Computed values

When CuCo3O4 in R-3m is calculated with r²SCAN+U, the incompressibility is 151 GPa.
We ran r²SCAN+rVV10 on As2Ge3Se3 in R-3m and found that its net magnetic moment μ is 0.00 μB/atom.
We ran DFT-r2SCAN on MoMnSi in Pnma and found that its crystal density is 7.32 g/cm^3, its cohesion energy is 4.87 eV/atom and its D(E_F) is 0.364 per eV per atom.
When Fr4SrCdPo4 in I222 (compare: mixture) is calculated with DFT-PBEsol, the V_0 (PBEsol) is 51.48 A^3/atom and the formation energy calculated with the PBEsol functional is -0.850 eV/atom.
We ran DFT-r2SCAN on B3Ru in Pmm2 and found that its volume is 8.4 A^3/atom.
We ran DFT-r2SCAN on BaGeSr in Pnma and found that its volume is 36.5 A^3/atom.
We ran DFT-HSE06 on Ca7O12Ru2 in R32 and found that its calculated E_gap is 2.86 eV.
When Cs2InK2LiSn3 in Cc is calculated with DFT-r2SCAN, the formation enthalpy is -0.36 eV/atom.
We ran r²SCANh on AgBeLiS4Si in Pc and found that its calculated E_gap is 4.04 eV.
We ran DFT-r2SCAN on the (113) surface of Mn4Ir2Zn2C in P4/mmm and found that its surface formation energy is 1.98 J m-2.
When Ag6CoSn in P3 is calculated with DFT-r2SCAN, the crystal density is 9.96 g/cm^3, the formation energy ΔE_cp relative to the most competing phases is 58 meV per atom, the cohesion energy is 3.09 eV/atom and the D(E_F) is 0.34 per eV per atom.
We ran the learned potential PET-MAD, at its own relaxed structure and not DFT's on bismuth(III) oxide (Bi2O3) in Cmce and found that its equilibrium volume predicted by a machine-learned interatomic potential is 17.30 A^3/atom, its ML-potential energy of formation for structures optimised with the same potential is -1.226 eV/atom and its MLIP energy above competing phases (MLIP-relaxed structures) is 57 meV per atom. As measured, Bi2O3 (P-421c) has a volume of 16.91 Å³/atom (diffraction). As measured, Bi2O3 (P21/c) has a formation enthalpy of -578 kJ/mol (298 K).
When AgAl3O5 in P21/m is calculated with DFT-r2SCAN, the formation enthalpy is -2.78 eV/atom.
We ran DFT-r2SCAN on GeO5Ru2 in P-1 and found that its formation enthalpy is -1.16 eV/atom.
When MgSO3·5H2O in P1 is calculated with DFT-r2SCAN, the formation enthalpy is -1.28 eV/atom.
We ran DFT-r2SCAN on N5SiW3 in P-3 and found that its calculated E_gap is 0.00 eV.